DFT results

At the DFT (PBE) level, W5Mo2 [Fmmm] shows an average volume per atom of 16.0 Å3/atom.
At the DFT (PBEsol) level, Hf4Nb2CN5 [P-3m1] shows an average volume per atom of 11.2 Å3/atom.
According to PET-OMAD-S+D3(BJ) (machine-learned potential), In2Ga2SeTe3 [Fmm2] has an average volume per atom of 25.6 Å3/atom.
According to PBE+D3(BJ), HfTaSe4 [P2/m] has an average volume per atom of 22.4 Å3/atom.
According to DFT (PBE), cubic LaAlO3 [Pm-3m] (+1.6% biaxial strain in the (001) plane) has an average volume per atom of 11.4 Å3/atom. Experiment gives unstrained LaAlO3 (Pm-3m) a volume of 11.08 Å³/atom (diffraction).
At the GFN1-xTB (tight binding) level, Sn3Si5 [Cmm2] (-2% uniaxial strain along [100]) shows an average volume per atom of 24.5 Å3/atom.
According to DFT (r2SCAN), YAlO3 [R32] (-1.2% uniaxial strain along [1-100]) has an average volume per atom of 11.3 Å3/atom. When unstrained YAlO3 (P63/mmc) is measured, the volume is 12.34 Å³/atom (diffraction).
At the MACE-MPA-0 (machine-learned potential) level, ScCuCr2S4 [P4/mmm] (at 2.5 GPa) shows an average volume per atom of 16.3 Å3/atom.
At the SCAN level, VW2MoSi8 [Cmmm] shows an average volume per atom of 13.1 Å3/atom.
According to DFT-LDA, rutile SnO2 has an average volume per atom of 11.9 Å3/atom. In the lab, it shows a volume of 11.92 Å³/atom (diffraction).
According to SCAN, 3C-SiC (+1% biaxial strain in the (001) plane) has an average volume per atom of 10.5 Å3/atom. When unstrained SiC (F-43m) is measured, the volume is 10.35 Å³/atom (diffraction).
At the DFT (PBE) level, InAl3P2As2 [Pmm2] shows an average volume per atom of 23.5 Å3/atom.
At the PET-OMAD-S (machine-learned potential) level, CSi4 [R-3m] shows an average volume per atom of 15.8 Å3/atom.
According to PBE+U, Ba2InCoO5 [Imma] has an average volume per atom of 16.1 Å3/atom.
According to Stillinger-Weber (force field), HgS [P6_3mc] has an average volume per atom of 25.1 Å3/atom. In the lab, HgS (F-43m) shows a volume of 25.05 Å³/atom (diffraction).
At the optB88-vdW level, HfWVC3 [P-3m1] shows an average volume per atom of 10.5 Å3/atom.
At the DFT (PBE) level, MnSO4 [Cmcm] shows an average volume per atom of 12.6 Å3/atom. In the lab, MnSO4 (Cmcm) shows a volume of 12.09 Å³/atom (diffraction).
At the DFT (PBEsol) level, PbAlGeH [P3m1] (-1.5% uniaxial strain along [0001]) shows an average volume per atom of 18.2 Å3/atom.
According to rev-vdW-DF2, GeSi2N4 [R3m] has an average volume per atom of 9.0 Å3/atom.
At the PET-OMat-S (machine-learned potential) level, CdMnBi2 [P4/nmm] (remark: not the ground state) shows an average volume per atom of 25.5 Å3/atom.
According to DFT-LDA, 1T-SnSe2 has an average volume per atom of 24.4 Å3/atom. When SnSe2 (P-3m1) is measured, the volume is 25.73 Å³/atom (diffraction).
At the DFT (PBE) level, Zr4Co7Ge6 [Im-3m] shows an average volume per atom of 14.4 Å3/atom.
According to DFT (PBE), karrooite (MgTi2O5) [Cmcm] (+2% biaxial strain in the (001) plane) has an average volume per atom of 11.9 Å3/atom. In experiments on unstrained MgTi2O5 (Cmcm), the volume is 11.37 Å³/atom (diffraction).
According to DFT (PBE), Hf5C2N3 [R-3m] (+1.2% biaxial strain in the (0001) plane) has an average volume per atom of 12.2 Å3/atom.
At the Stillinger-Weber (force field) level, CdZnSe2 [P3m1] (+0.5% uniaxial strain along [0001]) shows an average volume per atom of 25.1 Å3/atom.
At the DFT (PBEsol) level, TaMoIr3Co3 [Amm2] (+1.5% biaxial strain in the (010) plane) shows an average volume per atom of 13.3 Å3/atom.
According to SevenNet-l3i5 (machine-learned potential), NiMnSb [I-4m2] (remark: not the ground state) has an average volume per atom of 17.1 Å3/atom. Experimentally, NiMnSb (F-43m) has a volume of 17.16 Å³/atom (diffraction).
At the WC level, ordered Sn0.25Si0.25Ge0.5 [P-4m2] shows an average volume per atom of 24.7 Å3/atom.
According to DFT (PBEsol), WNb2VO8 [Pm] (-3% uniaxial strain along [100]) has an average volume per atom of 11.0 Å3/atom.
At the SevenNet-l3i5 (machine-learned potential) level, Fe3Co [Cmmm] (+1.5% uniaxial strain along [010]) shows an average volume per atom of 11.3 Å3/atom.
At the DFT-LDA level, NaLiClI [R3m] (at 2 GPa) shows an average volume per atom of 21.4 Å3/atom.
According to PET-OMat-S (machine-learned potential), ordered MnHg0.5Cd0.5 [Fm-3m] has an average volume per atom of 18.2 Å3/atom.